Calculations on ordered Mg0.25Hg0.75Se (space group C2/m) with PET-MAD-S 1.6 (machine-learned potential) yield a lowest zone-centre optic mode frequency (negative when imaginary) of -40.73 cm^-1.
With r2SCAN meta-GGA, we obtain for γ-Ba4Ta2O9 (space group P63/m) (+1.2% uniaxial strain along [1-100]) a V/N of 17.8 A^3/atom. As measured, unstrained Ba4Ta2O9 (P63/m) has a volume of 17.83 Å³/atom (diffraction).
Calculations on Mo5Ni4 (space group I4/mmm) (-2% uniaxial strain along [110]) with PET-OMat-S (machine-learned potential) yield a V/N of 13.4 A^3/atom.
Calculations on LaIrZn (space group P-62m) with MS2 yield a D(E) averaged from about 0.2 eV below to about 0.2 eV above E_F of 0.481 states/eV per atom.
Calculations on KBiN2 (space group Fd-3m) with r²SCAN+rVV10 yield a computed band gap of 0.00 eV.
Calculations on Ag5Al6 (space group Immm) (at 1.5 GPa) with PET-OMat-S (machine-learned potential) (remark: doubtful: it relaxed to a cell whose proportions differ from the given one's by over 8%) yield a V/N of 17.3 A^3/atom.
Calculations on CrGa2 (space group P6/mmm) with PBEsol+SOC yield a D(E) averaged from about 0.2 eV below to about 0.2 eV above E_F of 0.578 states/eV per atom, a maximum site-projected spin moment of 2.737 Bohr magnetons and a largest orbital moment magnitude on any atom of 0.009 Bohr magnetons.
With r²SCAN+D3(BJ), we obtain for AgAuS (space group C2/c) a hole eff. mass (directional harmonic avg.) of 0.319 m_e.
Calculations on ordered SrCd0.5Zn0.5OS (space group P3m1) with HSE06 hybrid DFT yield a computed smallest valence-to-conduction band gap at the same k-point of 3.281 eV.
Calculations on C2H6Hg (space group P21/c) with r²SCAN+D3(BJ) (remark: doubtful) yield a hole eff. mass (directional harmonic avg.) of 2.135 m_e.
With PBEsol+SOC, we obtain for V4Mo3Ru (space group P4/mmm) a computed band gap of 0.00 eV.
Calculations on WTeO6 (space group P6/mmm) (-1.2% biaxial strain in the (11-20) plane) with PET-OMat-S (machine-learned potential) yield a V/N of 15.0 A^3/atom.
With DFT-LDA, we obtain for Nb3Si2 (space group P4/mbm) (-3% biaxial strain in the (110) plane) a D(E) averaged from about 0.2 eV below to about 0.2 eV above E_F of 0.712 states/eV per atom.
With Stillinger-Weber (force field), we obtain for ordered CdSe0.75Te0.25 (space group R3m) a V/N of 29.2 A^3/atom.
Calculations on Co2C (dicobalt carbide) (space group Pnnm) with r2SCAN meta-GGA yield a V/N of 8.9 A^3/atom. When it is measured, the volume is 9.38 Å³/atom (diffraction).
With RPA@r²SCAN, we obtain for Sr2PdH4 (space group I4/mmm) an enthalpy of formation of -0.60 eV per atom.
Calculations on Hf2ZrSn2Te10 (space group P-3m1) with r2SCAN meta-GGA (remark: doubtful: it includes the strain energy of another functional's geometry) yield an enthalpy of formation of -0.66 eV per atom.
Calculations on BaSr2Ti3O9 (space group P4/mmm) (+3% biaxial strain in the (100) plane) with LDA+U yield a V/N of 12.5 A^3/atom.
With r2SCAN meta-GGA, we obtain for Cs3AuGe4 (space group Pmmn) a computed band gap of 1.09 eV.
With r2SCAN meta-GGA, we obtain for In4NAsSb2 (space group P3m1) a lattice constant a of 4.266 angstrom, a c-axis length of 14.33 angstrom, a ρ of 5.821 g/cm³ and an average nearest-neighbor distance of 2.527 angstrom.
Calculations on PbSnTe2 (space group P2/m) with DFT (PBEsol) yield a V/N of 32.0 A^3/atom.
With DFT-LDA, we obtain for a sheet of ZnBr2 an E_vac − E_CBM of 3.64 eV.
Calculations on SnPtS2Te2 (space group Imm2) (-1% uniaxial strain along [010]) with r2SCAN meta-GGA yield a lattice constant a of 7.673 angstrom, a b lattice parameter of 7.764 angstrom, a c-axis length of 10.69 angstrom, a ρ of 6.602 g/cm³, an average nearest-neighbor distance of 2.560 angstrom and a distance from tin to the closest atom in its first coordination shell of 2.593 angstrom.
With rev-vdW-DF2, we obtain for MgInN (space group P4/nmm) an enthalpy of formation of -0.33 eV per atom.